DFT results

| Formula | Space group | System | Method | Remark | Calculated Eg^dir [eV] | measured |
|---|---|---|---|---|---|---|
| CuPt-ordered InAlP₂(112̄0) | - | t_film = 4.0 Å | HSE06@PBE | - | 2.896 | In0.5Al0.5P (zincblende random alloy, F-43m): smallest direct gap = 2.6 eV (film, low-temperature optical absorption) |
| Ge2Al2S5 | P-3m1 | sheet, 1 layer | rev-vdW-DF2 | doubtful: the gap is so narrow that the bands may be crossed or inverted | 1.081 | - |
| LaYO₃(112̄0) | P3m1 | t_film = 7.6 Å | HSE06@PBE | - | 4.569 | - |
| Al₂O₃(112̄0) | R3̄ | t_film = 7.3 Å | HSE06@PBE | - | 5.265 | bulk Al2O3 (sapphire, R-3c): band gap = 9.0 eV |
| cubic double perovskite Ba₂YNbO₆(110) | - | t_film = 8.9 Å | DFT (PBEsol) | - | 2.360 | bulk Ba2YNbO6 (Fm-3m): band gap = 3.8 eV (powder, diffuse reflectance) |
| Li₂AgBr₃(010) | C2/m | t_film = 12.0 Å | PBE0@PBE | - | 4.761 | - |
| tetradymite-type Bi₂Se₂Te | - | - | HSE06@PBE | - | 0.956 | Bi2Se2Te (alloy, R-3m): band gap = 0.25 eV (ARPES at 10-80 K) |
| MgCd2PAs | P3m1 | (11-20) surface, 8.4 Å film | HSE06@PBE | - | 0.638 | - |